compound; symmetry; expt.; method; result
SiTeS; P2₁/c; -; HSE06; theoretical direct band gap 2.89 eV
Mn₂Ti₃O₈; C2/m; -; HSE06; "theoretical direct band gap 3.18 eV; volumetric mass density 4.33 g cm⁻³; decomposition energy (negative if stable) 30 meV atom⁻¹"
Mg8V5O16; C2/m; -; HSE06; theoretical direct band gap 2.00 eV
Sr₂Al₂SiO₇; Cmm2; Sr2Al2SiO7 (tetragonal, P-421m): optical gap 5.72 eV (powder, host absorption edge, undoped, diffuse reflectance); HSE06; "theoretical direct band gap 5.98 eV; theoretical SOC-corrected band gap 5.84 eV"
Cs₂GeSe₃; C2/m; -; HSE06; "theoretical direct band gap 2.79 eV; theoretical SOC-corrected band gap 2.66 eV"
perovskite LaScO₃; -; band gap 6.0 eV (onset of optical conductivity); HSE06; theoretical direct band gap 5.85 eV
Al₅O₃N₃; Pmm2; -; HSE06; theoretical direct band gap 5.18 eV
Fe₃O₂(O₂)₃; R3̄m; -; HSE06; "theoretical direct band gap 0.08 eV; volumetric mass density 4.13 g cm⁻³; decomposition energy (negative if stable) 361 meV atom⁻¹"